According to SevenNet-l3i5+D3(BJ) (machine-learned potential), Sn2GeSiO8 [Imm2, orthorhombic] (ε_biax = -2.4% in the (001) plane) has a V/N of 10.2 Å³/atom.
According to PBE, ordered Sc0.5Al0.5N [P3m1, trigonal] has a min. optical phonon freq. at Γ (imag. as negative) of 202.0 cm^-1, a direction-averaged optical dielectric constant of 5.878, a polarization-averaged long-wavelength refractive index of 2.424 and an optical birefringence (extraordinary minus ordinary) of -0.008.
At the LDA level, ordered Sc2Se1.5Te1.5 [Pm, monoclinic] shows an average DOS within approximately ±0.4 eV of the Fermi level of 0.126 states/eV per atom.
In experiments on unstrained BaTiO3 (P4mm), the band gap is 3.4 eV. According to r2SCAN, BaTiO3 [I4/m] (+2% biaxial strain in the (001) plane) has a calculated E_gap of 2.89 eV.
At the LAK level, PtCu3Al [R3m, rhombohedral] (remark: doubtful: it includes the strain energy of another functional's geometry) shows a heat of formation of -0.14 eV per atom.
At the PBEsol level, Co2Pd2SiGe [P3m1, trigonal] ([0001] axis strained uniaxially by -1.5%) shows a V/N of 12.7 Å³/atom.
According to r2SCAN, θ-tantalum mononitride has a min. optical phonon freq. at Γ (imag. as negative) of 529.8 cm^-1.
According to PBE, In3Al2P2Sb3 [Imm2, orthorhombic] has a ρ_calc of 4.620 g/cc, a mean nearest-neighbour (NN) spacing of 2.633 Å, a length of lattice vector a of 4.358 Å, a b lattice parameter of 4.389 Å, a unit cell dimension c of 31.04 Å and a ⟨d_NN⟩ (P site, 4-fold coordination) of 2.591 Å.
At the PBEsol level, CdSnP2 [I-42d] (on the lattice of ZnSnP2) shows a mean nearest-neighbour (NN) spacing of 2.436 Å and a ⟨d_NN⟩ (Cd site, 4-fold coordination) of 2.439 Å.
At the PET-OMAD-S+D3(BJ) (machine-learned potential) level, InGa4As2Sb3 [I-4m2, tetragonal] shows a V/N of 26.3 Å³/atom.
At the PBEsol level, TiMoC [P3m1, trigonal] ([0001] axis strained uniaxially by -0.5%) shows a V/N of 12.3 Å³/atom.
According to r2SCAN, Sn2C [P-3m1, trigonal] (remark: doubtful: it includes the strain energy of another functional's geometry) has a heat of formation of 0.97 eV per atom.
According to TPSS, ZnB2CSi [Pmn21, orthorhombic] (under 6 GPa pressure) has an average DOS within approximately ±0.2 eV of the Fermi level of 0.151 states/eV per atom.
At the PBEsol level, ScAl3O6 [Pm, monoclinic] (with the lattice vectors of GaAl3O6) shows a mean nearest-neighbour (NN) spacing of 1.749 Å and a ⟨d_NN⟩ (Sc site, 4-fold coordination) of 1.950 Å.
At the PBEsol level, ordered Hf0.8Zr0.2N [R-3m, rhombohedral] ([11-20] axis strained uniaxially by +1%) shows an average DOS within approximately ±0.2 eV of the Fermi level of 0.329 states/eV per atom, an E_strained − E_unstrained of 1.124 meV per atom and an axial stress under uniaxial loading (tensile positive) of 3.354 GPa.
At the LDA level, GeSi2O6 [C2, monoclinic] (ε_biax = +2.4% in the (010) plane) shows a V/N of 12.1 Å³/atom.
At the LAK level, CoNiCuAl [P4mm] (remark: doubtful) shows an average electron speed at the Fermi level of 3.226 10⁵ m/s.
According to r2SCAN, TiSO5 [Pnma, orthorhombic] (remark: doubtful) has an electron effective mass of 1.11 m_e.
Experiment gives GeSe (Fm-3m) a = 5.73 Å (high-temperature cubic B1). Experiment gives GeSe (orthorhombic, Pnma) a density of 5.52 g/cm³. According to r2SCAN, rocksalt germanium monoselenide has a length of lattice vector a of 5.615 Å, a ρ_calc of 5.687 g/cc and a mean nearest-neighbour (NN) spacing of 2.808 Å.
At the PBE level, In2Ga2As3Sb [Amm2] shows a heat of formation of -0.21 eV per atom.
At the PBEsol level, ordered Si0.25Ge0.75 [P-4m2, tetragonal] shows a min. optical phonon freq. at Γ (imag. as negative) of 80.49 cm^-1.
In experiments on unstrained W0.5Mo0.5S2 (alloy, 2H, P63/mmc), the smallest direct gap is 1.94 eV (80 K, reflectance spectroscopy). At the HSE06@PBE level, ordered W0.5Mo0.5S2 [P-3m1, trigonal] (ε_biax = -0.5% in the (0001) plane) shows a calculated minimum direct energy gap of 2.297 eV.
According to PBE, ZrNbN2 [P-6m2, hexagonal] ([11-20] axis strained uniaxially by +4.5%) has a V/N of 11.6 Å³/atom.
According to PBE, a free-standing 2D crystal of MgMnBr4 has a maximum local spin moment of 4.352 μ_B.